Simulation summary

tetragonal CaTaNO2 in I4/mcm by rVV10 → calculated widest band gap in the vicinity of the Fermi level 1.213 eV, calculated energy gap between occupied and unoccupied states 1.213 eV; vs measured: CaTaNO2 (orthorhombic perovskite, Pnma): band gap 2.47 eV (powder, UV-vis diffuse reflectance)
Pd5ZnP in P4/mmm by DFT (r2SCAN) → density of states within about 0.4 eV of the Fermi energy 0.420 states/eV per atom